Cd4S2TeSe (space group I-42m) / GGA-PBEsol / unit cell dimension a 6.068 Å / c 12.09 Å
HfTiGe2Si2 (space group F222), (110) surface, 4.3 Å film / GGA-PBEsol / surface energy γ 1.5 J/m²
NbTaMgO6 (100) surface (space group P-42_1m), 4.7 Å thin film / GGA-PBEsol / electron affinity (EA) 4.9 eV
PtTiSi (001) surface (space group Pnma), 7.4 Å thin film / GGA-PBE / mean nearest-neighbour (NN) spacing 2.494 Å / z_max − z_min of the slab's atomic positions 5.850 Å / minimum atomic pair distance r_min 2.387 Å
delafossite PdCoO2 (space group R-3m), Al substituting for Co, 1 in 7 / r2SCAN+rVV10 / ΔE_sub -4.6 eV
1T-SnSSe, two-dimensional crystal, 3-layer-thick film / PBE+D3(BJ) (remark: doubtful) / E_vac − E_VBM 5.7 eV
Nb2AsP (100) surface (space group Imm2), 5.0 Å thin film / LDA / computed energy band gap 0.0 eV
NbC (space group I4/mmm), at a (001) biaxial strain of +1.6% / GGA-PBEsol / electronic density of states near the Fermi level (within about 0.4 eV) 0.376 states/eV per atom
zinc-blende HgSe / r²SCAN / unit cell dimension a 6.193 Å / density 7.817 g/cc / mean nearest-neighbour (NN) spacing 2.682 Å / minimum atomic pair distance r_min 2.682 Å [experimental value: a = 6.08 Å (zincblende), density 8.25 g/cm³ (300 K)]
MgZn2O3 (space group P3m1), (11-20) surface, 9.6 Å film / HSE06@PBE / E_vac − E_VBM 7.1 eV
Sn4Pt (110) surface (space group Ccce), 11.2 Å thin film / GGA-PBEsol / vacuum work function 4.2 eV [experimental value: Sn4Pt (orthorhombic Sn4Pt, Ccce): work function 4.7 eV (film, (010) face, photoemission secondary electron cut-off)]
Zr2Se3S (space group Cm) / LDA / formation energy per atom -1.5 eV atom⁻¹
Ga3AsSb2 (11-20) surface (space group P3m1), 8.6 Å thin film / r2SCAN+D4 / E_vac − E_VBM 4.9 eV
Co3Cd2MgO6 (space group Cm) / PET-OMat-S (machine-learned potential) / cell volume per atom 14 A^3/atom
GaBAs2 (space group P3m1) / GGA-PBE / unit cell dimension a 3.718 Å / c 12.52 Å / density 5.106 g/cc / mean nearest-neighbour (NN) spacing 2.226 Å / minimum atomic pair distance r_min 2.096 Å
Al3In3Se4Te2, two-dimensional crystal / GGA-PBEsol / computed energy band gap 1.5 eV